Simulation summary

At the r2SCAN0 level, CdCr2S4 thiospinel shows a theoretical smallest direct gap of 3.19 eV.

At the BLYP level, α-KYbW2O8 shows a spin moment per Yb atom of 0.83 μ_B.

As measured, NiSO4 (Cmcm) has an ordered moment of 2.1 μB (CrVO4 type, for Ni, neutron diffraction). At the GGA-PBE level, NiSO4 (No. 63) shows a spin moment per Ni atom of 1.58 μ_B.

Experiment gives Cs2CdGe3S8 (P212121) a band gap of 3.38 eV (orthorhombic). According to optB88-vdW, Cs2CdGe3S8 (P212121) has a theoretical electronic band gap of 2.07 eV.

As measured, CdIn2Te4 (I-4) has a band gap of 1.2 eV (295 K, photocurrent spectroscopy). At the DD-RSH-CAM with spin-orbit coupling level, defect chalcopyrite CdIn2Te4 (I-4) (on the r2SCAN+rVV10 structure) shows a theoretical electronic band gap of 1.61 eV.

Experiment gives CuAlO2 (R-3m) a = 2.864, c = 16.95 Å (rhombohedral). According to r2SCAN0, delafossite CuAlO2 (No. 166) has a cell length a of 2.834 Å and a c-axis lattice parameter of 16.853 Å.

Experiment gives InAs (F-43m) a formation enthalpy of -0.3 eV/atom. At the HSE06+D3 level, ZB InAs shows a ΔEf of -0.29 eV/atom.

When NaClO3 (P213) is measured, the refractive index is 1.515 (powder, at 589 nm, grain immersion in white light). According to r²SCAN, cubic NaClO3 (remark: of the electrons alone, at long wavelengths) has an index of refraction of 1.52 and a refractive index anisotropy (Δn) of 0.000.

At the revPBE+D3 level, LuPd3 (No. 221) shows a ΔEf of -0.89 eV/atom.

As measured, Fe3Ga (Pm-3m) has a volume of 12.45 Å³/atom (diffraction). According to optB86b-vdW, D03 Fe3Ga has a V/N of 11.6 Å³/atom.

At the LAK level, Ce3Ga3Ge2O10S3 (No. 190) shows a cell length a of 10.221 Å and a c-axis lattice parameter of 7.489 Å.

As measured, YSi (Cmcm) has a formation enthalpy of -135 kJ/mol (298 K). At the BEEF-vdW, with its ensemble's spread level, CrB-type YSi (Cmcm) shows a ΔEf of -0.84 eV/atom.

When Ti2AlN (P63/mmc) is measured, the shear modulus is 120 GPa (speed of sound), the Young's modulus is 285 GPa (polycrystal, resonant ultrasound spectroscopy) and the Poisson's ratio is 0.18 (MAX phase, hexagonal). At the MS2 level, Ti2AlN (P63/mmc) shows a modulus of elasticity in shear (isotropic) of 130 GPa, an aggregate Young's modulus of 310 GPa, an orientation-averaged Poisson's ratio of 0.191, a stiffness matrix element C11 of 338 GPa, a stiffness matrix element C12 of 71.3 GPa and a stiffness matrix element C13 of 95.1 GPa.

As measured, Pd3Sn (Pm-3m) has a = 3.976 Å (L1_2). At the LAK level, L12 Pd3Sn shows a cell length a of 4.104 Å.

At the revTPSS level, Ta4AlC3 (No. 194) (remark: the same as without the splitting, since it is a metal in revTPSS) shows a highest zone-center phonon frequency with LO-TO splitting of 691 cm⁻¹.

Experiment gives Ba2YCu3O7 (Pmmm) a Debye temperature of 380 K (p-type). At the r2SCANh level, Ba2YCu3O7 (No. 47) shows a Debye temperature of 452 K.

At the PBE0 level, Tl2Te (No. 15) shows a theoretical smallest direct gap of 1.56 eV.

When CrBr3 (R-3) is measured, the formation enthalpy is -1.12 eV/atom (298 K). According to GGA-PBEsol, CrBr3 (No. 148) has a ΔEf of -0.76 eV/atom.

In experiments on CeO2 (Fm-3m), the electronic permittivity is 5.31 (fluorite). At the GGA-PBE level, cubic CeO2 shows an ε∞ of 7.86.

At the B3LYP level, CdI2-type VCl2 (No. 164) (remark: it relaxed far from the starting structure) shows a theoretical electronic band gap of 4.49 eV.

At the r²SCAN level, half-Heusler LaPdBi shows a ΔEf of -1.10 eV/atom.

As measured, InNbO4 (P2/c) has a = 4.836, b = 5.771, c = 5.144 Å (powder X-ray diffraction, on the paper's own axes). At the BLYP level, wolframite InNbO4 shows a cell length a of 4.930 Å, a length of lattice vector b of 5.946 Å, a c-axis lattice parameter of 5.259 Å and a lattice angle β of 91.04 °.

At the GGA-PBE level, ilmenite NaBiO3 (No. 148) shows a theoretical smallest direct gap of 1.27 eV.

Measurements on Ba3Zr2S7 (P42/mnm) find a band gap of 1.28 eV (single crystal, 295 K, photoluminescence peak). According to HISS, Ruddlesden-Popper Ba3Zr2S7 (No. 136) (using the r2SCAN-rVV10 relaxed structure) has a theoretical smallest direct gap of 2.01 eV.

At the GGA-PBEsol level, Pb2(VO)3(SeO3)5 (No. 62) shows a spin moment per V atom of 0.63 μ_B.

At the HSE level, Mg7Si4O14(OH)2 (No. 5) (remark: in the model cell's axes, which needn't be the real crystal's) shows a stiffness matrix element C11 of 259 GPa, a stiffness matrix element C12 of 65.5 GPa, a stiffness matrix element C13 of 87.0 GPa, a stiffness matrix element C33 of 285 GPa, a stiffness matrix element C44 of 89.5 GPa and a stiffness matrix element C66 of 85.0 GPa.

At the PBE+D3 level, LiMgPO4 (Pnma) shows an ε∞ of 2.71.

At the vdW-DF-cx level, LuNiSi3 (Cmmm) shows a longitudinal acoustic velocity (vL) of 6.06 km s⁻¹, a transverse sound velocity of 3.60 km s⁻¹ and a Debye temperature of 474 K.

In experiments on CdTe (F-43m), the bulk modulus is 42 GPa (cubic ZnS type, mean cation polyhedral modulus, equals crystal's by symmetry). At the revPBE level, zincblende CdTe shows a B0 of 31 GPa.

According to B3LYP, Ba3V4O13 (No. 15) (remark: it relaxed far from the starting structure) has a theoretical electronic band gap of 4.86 eV.

Experiment gives Mg3Al2Si3O12 (Ia-3d) a shear modulus of 92 GPa (295 K, Voigt-Reuss-Hill average of measured elastic constants), a Poisson's ratio of 0.274 (295 K, Voigt-Reuss-Hill average of measured elastic constants), a C11 of 296 GPa (pyrope, single crystal, 298 K, adiabatic) and a C12 of 111.1 GPa (single crystal, Brillouin spectroscopy). According to LAK, pyrope (Mg3Al2Si3O12) has a modulus of elasticity in shear (isotropic) of 91.3 GPa, an aggregate Young's modulus of 233 GPa, an orientation-averaged Poisson's ratio of 0.277, a stiffness matrix element C11 of 300 GPa, a stiffness matrix element C12 of 111 GPa and a stiffness matrix element C13 of 111 GPa.

According to RPBE, inverse spinel CoFe2O4 (No. 74) (remark: in the model cell's axes, which needn't be the real crystal's) has a stiffness matrix element C11 of 258 GPa, a stiffness matrix element C12 of 104 GPa, a stiffness matrix element C13 of 126 GPa, a stiffness matrix element C33 of 210 GPa, a stiffness matrix element C44 of 58.2 GPa and a stiffness matrix element C66 of 41.5 GPa.